Computed values

Crystal & Symmetry & Method & V/N [Å³ per atom] & experiment \\
\hline
tetragonal KRuP & P4/nmm, #129 & r2SCAN+rVV10 & 27.1 & - \\
tetragonal Mg$_{4}$MnAu$_{5}$ & P4/mmm, #123 & r²SCAN & 17.3 & - \\
hexagonal KBeAs & P$\bar{6}$m2, #187 & r²SCAN & 22.6 & - \\
monoclinic KCoC$_{4}$O$_{4}$ & C2/c, #15 & r²SCAN & 17.5 & volume 17.84 Å³/atom (diffraction) \\
Ca3Ga & P21/m & r²SCAN & 34.9 & - \\
Sc3Cu2Ga9 & Immm & r²SCAN & 16.4 & - \\
orthorhombic tungsten dioxide & - & r2SCAN+U & 10.9 & WO2 (P21/c): volume 11.09 Å³/atom (diffraction) \\
monoclinic C$_{18}$H$_{18}$O$_{2}$S$_{2}$ & P2$_{1}$/c, #14 & r2SCAN+rVV10 & 9.7 & - \\
orthorhombic LaCo$_{2}$Si$_{4}$ & Pnma, #62 & r²SCAN & 14.9 & - \\
tetragonal VNi$_{4}$Pd$_{3}$ & I4/mmm, #139 & r²SCAN & 12.4 & - \\
monoclinic RbLiLaBr$_{5}$ & C2/c, #15 & r2SCAN+rVV10 & 36.2 & - \\
NaCaCl3 & R-3 & r2SCAN+rVV10 & 25.9 & - \\
tetragonal BiAuF$_{6}$ & P4$_{1}$2$_{1}$2, #92 & r²SCAN & 16.2 & - \\
Sc2Fe3Co & P63/mmc & r²SCAN & 14.5 & - \\
C10H4F2O2S & Pnma & r2SCAN+rVV10 & 10.9 & volume 11.22 Å³/atom (120 K, diffraction) \\
La2SeS2 & P-3m1 & r2SCAN+rVV10 & 27.8 & - \\